DFT results

Measurements on CrAs (zincblende, F-43m) find a saturation moment per atom of 1.5 μB (film, 300 K, epitaxial on GaAs(001), field in plane, SQUID magnetometry).
Task: estimate the PBE+D3 result for chromium arsenide (CrAs) (Pnma, orthorhombic) (remark: in its own antiferromagnetic order).
Answer: net magnetization 0.00 μB/atom

Task: estimate the vdW-DF-cx result for thulium nickel borocarbide (TmNi2B2C) (I4/mmm, tetragonal) (remark: 4f moments left out).
Answer: net magnetization 0.00 μB/atom

Q: What does r2SCANh give for Ba4Ru3O10 (Cmce, orthorhombic) (remark: in its own antiferromagnetic order)?
A: The net magnetization is 0.00 μB/atom.

Task: estimate the revTPSS result for C15 ScCo2.
Answer: net magnetization 0.59 μB/atom

In experiments on CoFe2O4 (inverse spinel, Fd-3m), the saturation moment per atom is 0.514 μB.
Q: What does RPBE give for cobalt ferrite (CoFe2O4) (Imma, orthorhombic)?
A: The net magnetization is 0.43 μB/atom.

Task: estimate the r2SCAN result for L12 ScRh3.
Answer: net magnetization 0.00 μB/atom

Q: What does vdW-DF3-opt2 give for MnPd (Pm-3m) (remark: in its own antiferromagnetic order)?
A: The net magnetization is 0.00 μB/atom.

Q: What does SCAN give for tetragonal dimolybdenum nitride?
A: The net magnetization is 0.00 μB/atom.

Task: estimate the r2SCANh result for O'3-sodium nickel oxide (remark: in its own antiferromagnetic order).
Answer: net magnetization 0.00 μB/atom

Task: estimate the revPBE result for GdCd4O(BO3)3 (Cm, monoclinic) (remark: in its own antiferromagnetic order).
Answer: net magnetization 0.00 μB/atom

Q: What does optB86b-vdW give for ZnMn2O4 (I41/amd) (remark: in its own antiferromagnetic order)?
A: The net magnetization is 0.00 μB/atom.

Task: estimate the revTPSS result for CeCoIn5 (P4/mmm).
Answer: net magnetization 0.11 μB/atom

Experiment gives Fe4N (Pm-3m) a saturation moment per atom of 1.8 μB (γ', 0 K).
Task: estimate the BEEF-vdW result for γ′-tetrairon nitride (Pm-3m, cubic).
Answer: net magnetization 2.05 μB/atom

Task: estimate the r2SCAN+rVV10 result for Mn2ZnAs2 (P-3m1, trigonal) (remark: in its own antiferromagnetic order).
Answer: net magnetization 0.00 μB/atom

In the lab, EuRu4Sb12 (Im-3) shows a saturation moment per atom of 0.4294 μB (1.8 K, magnetisation).
Task: estimate the B3LYP result for filled skutterudite EuRu4Sb12.
Answer: net magnetization 0.41 μB/atom

Task: estimate the r2SCAN0 result for honeycomb sodium iridate.
Answer: net magnetization 0.17 μB/atom